Computed values

Calculations on rhombohedral CdPbSe2 (space group R-3m) with PET-OMAD-S (machine-learned potential) yield a volume of 25.2 Å³ per atom.
With MACE-MPA-0 (machine-learned potential), we obtain for FeIrPdNi (space group Pmmm) a volume of 13.4 Å³ per atom.
With rVV10, we obtain for alpha-SSn (space group Pnma) a volume of 26.0 Å³ per atom. As measured, it has a volume of 24.54 Å³/atom (diffraction).
Calculations on monoclinic Pb4S2SeTe (space group P2/m) with revTPSS yield a volume of 28.8 Å³ per atom.
With SevenNet-l3i5 (machine-learned potential), we obtain for tetragonal GeO8Zr3 (space group P4/mmm) a volume of 10.9 Å³ per atom. When GeO8Zr3 (I-42m) is measured, the volume is 10.91 Å³/atom (diffraction).
With PET-OMat-S (machine-learned potential), we obtain for cubic elpasolite F6KRb2V (uniaxially strained by -2.4% along [111]) a volume of 18.5 Å³ per atom. As measured, unstrained F6KRb2V (Fm-3m) has a volume of 17.36 Å³/atom (diffraction).
Calculations on orthorhombic O5SbTa (space group Amm2) with DFT-PBEsol yield a volume of 13.8 Å³ per atom.
With DFT-PBE, we obtain for zinc-blende CuCl (space group F-43m) a volume of 20.0 Å³ per atom. Measurements on CuCl (F-43m) find a volume of 19.90 Å³/atom (diffraction).
With PBE+D3(BJ), we obtain for B3 AlAs a volume of 22.8 Å³ per atom. In the lab, it shows a volume of 22.67 Å³/atom (diffraction).
Calculations on cubic O3SnSr (at 4 GPa) with DFT-PBEsol yield a volume of 13.1 Å³ per atom. Experimentally, O3SnSr (Pnma) at ambient pressure has a volume of 13.13 Å³/atom (diffraction).
Calculations on cubic BiLi3 (space group Fm-3m) (uniaxially strained by -2.25% along [111]) with revPBE yield a volume of 19.3 Å³ per atom.
With DFT-PBE, we obtain for monoclinic Pt3Sn2Zn3 (space group Pm) (uniaxially strained by +1.6% along [010]) a volume of 19.0 Å³ per atom.